formula & space group & functional & atomic volume [Å³ per atom] & experiment \\
\hline
Ni$_3$Ir$_2$CoGeSi$_5$ & #25 & DFT (r2SCAN) & 12.3 & - \\
rhombohedral LaFeO3 & R-3c & MACE-MPA-0 (machine-learned potential) & 12.5 & LaFeO3 (Pnma): volume 12.14 Å³/atom (275 K, diffraction) \\